Computed values

cubic Cs2CuSbCl6; an optimally tuned hybrid with spin-orbit coupling; calculated band gap: 2.26 eV [experiment: Cs2CuSbCl6 (double perovskite, Fm-3m): optical gap = 1.5 eV (film, 298 K, direct, UV-Vis Tauc plot)]
rhombohedral BeGa2O4 (space group R-3, #148); DFT-r2SCAN; calculated band gap: 3.78 eV
orthorhombic Rb2P3 (space group Fmmm, #69); HSE06 with spin-orbit coupling; calculated band gap: 1.35 eV
tetragonal Ga3Al7 (space group I-4m2, #119); DFT-r2SCAN; calculated band gap: 0.00 eV
rhombohedral Tl2BaMo2O8 (space group R-3m, #166); DFT-HSE06; calculated band gap: 4.66 eV
hexagonal InAlO3 (space group P6_3/mmc, #194); r2SCAN+rVV10; calculated band gap: 3.04 eV
tetragonal Na4Mg5Se5Cl4 (space group I4/mmm, #139); DFT-r2SCAN; calculated band gap: 2.65 eV
Ag4TeSeS6 (space group Cm); DFT-PBEsol; calculated band gap: 0.37 eV
LiGaGe-type LiZnSb; DFT-HSE06; calculated band gap: 1.01 eV
rhombohedral NaYSe2 (space group R-3m, #166); DFT-HSE06; calculated band gap: 2.68 eV
trigonal Dy2MgO2Cl4 (space group P-3m1, #164); DFT-HSE06 (remark: 4f levels left out); calculated band gap: 5.75 eV
LiInO2 (space group I41/amd); DFT-HSE06; calculated band gap: 3.39 eV [experiment: optical gap = 4.0 eV (from a Tauc plot, at an unstated temperature, by diffuse reflectance, on a powder)]
cubic YbCl2 (space group Fm-3m, #225); DD-r2SCANH with spin-orbit coupling; calculated band gap: 3.80 eV
Zn3Al (space group Pm-3m); DFT-r2SCAN; calculated band gap: 0.00 eV
monoclinic LaThN2Br (space group C2/m, #12); DFT-HSE06; calculated band gap: 2.51 eV
Ca2SnS4 (space group Ama2); r2SCAN+rVV10; calculated band gap: 3.00 eV [experiment: Ca2SnS4 (orthorhombic): band gap = 2.32 eV]
hexagonal Ag4PbSI4 (space group P6_3mc, #186); DFT-HSE06; calculated band gap: 2.06 eV
orthorhombic Sn4OSe3 (space group Pmn2_1, #31); DFT-HSE06; calculated band gap: 0.50 eV
orthorhombic SiOS (space group Cmc2_1, #36); DFT-HSE06; calculated band gap: 4.91 eV
orthorhombic MoPoTe (space group Pnma, #62); HSE06 with spin-orbit coupling; calculated band gap: 1.01 eV
orthorhombic AgHgSI (space group Pna2_1, #33); DFT-HSE06; calculated band gap: 2.51 eV
tetragonal Rb2HfBr6 (space group I4/m, #87); DFT-HSE06; calculated band gap: 4.28 eV
Ga4P3HS (space group Pmn21); DFT-HSE06; calculated band gap: 2.46 eV
SrCaSi (space group P4/nmm); G0W0 with spin-orbit coupling; calculated band gap: 1.09 eV
orthorhombic Sr(ClO2)2 (space group Amm2, #38); GW (G₀W₀@r2SCAN); calculated band gap: 5.04 eV
trigonal HfZrS (space group P-3m1, #164); DFT-r2SCAN; calculated band gap: 0.00 eV
GaGeSiAs (space group R3m); DFT-r2SCAN; calculated band gap: 1.08 eV
monoclinic KGeBrF2 (space group P2_1/m, #11); r2SCAN+rVV10; calculated band gap: 3.95 eV
ThPt3 (space group I4/mmm); DFT-r2SCAN; calculated band gap: 0.00 eV
rhombohedral BaSrSeS (space group R3m, #160); DD-RSH-CAM with spin-orbit coupling; calculated band gap: 3.59 eV
tetragonal TeSeO4 (space group P4_2/m, #84); DFT-HSE06; calculated band gap: 4.87 eV
Ge2BrCl3 (space group P3m1); DFT-HSE06; calculated band gap: 3.35 eV